Computed values

crystal & space group & case & functional & remark & result & lab value \\
\hline
Bi$_2$CdO$_6$ & P4$_2$/mnm, no. 136 & - & PBE & - & density 7.907 g/cc; avg. NN distance r$_{NN}$ 2.172 angstrom; lattice parameter a 5.060 angstrom; lattice parameter c 10.28 angstrom; average Cd-site bond length (6 nearest neighbors) 2.273 angstrom & - \\
SnIn$_2$CdO$_4$ & P$\bar{3}$m1, no. 164 & - & PBE+D3(BJ) & - & E$_f$ -1.0 eV per atom & - \\
geikielite (TiMgO$_3$) & - & - & PBEsol & without LO-TO splitting & highest Γ-point phonon frequency 702 cm-1 & highest zone-centre phonon 714 cm⁻¹ (powder, 293 K, Raman spectroscopy) \\
Mo$_3$TaAs$_4$ & P$\bar{6}$m2, no. 187 & -1% uniaxial strain along [0001] & optB88-vdW & - & volume 17 Å³/atom & - \\
PbLa$_2$SiO$_6$ & I4/m, no. 87 & on the lattice of La2PbGeO6 & PBE & - & avg. NN distance r$_{NN}$ 2.027 angstrom; average Si-site bond length (6 nearest neighbors) 1.845 angstrom & - \\
RhPtO4 & Cmmm & +0.75% uniaxial strain along [010] & PBEsol & doubtful: the average over energy may be far from the value at the Fermi level itself, and can even change the other way & average DOS within approximately ±0.2 eV of the Fermi level 0.649 states/eV per atom & - \\
AlP & F-43m & on the lattice of AlAs & PBE+D3 & - & relative permittivity ε$_r$ (electronic contribution, averaged over directions) 8.426; long-wavelength refractive index n$_∞$ averaged over polarisation directions 2.903; signed birefringence (n$_ε$ − n$_ω$) 0.000 & unstrained AlP (cubic, F-43m): electronic permittivity 7.4; unstrained AlP (zincblende, F-43m): refractive index 3 (at 500 nm) \\
Cu$_3$BiS$_3$ & R$\bar{3}$, no. 148 & - & r²SCAN & - & computed band-gap energy 0.9 eV & Cu3BiS3 (P212121): optical gap 1.45 eV (approximate value) \\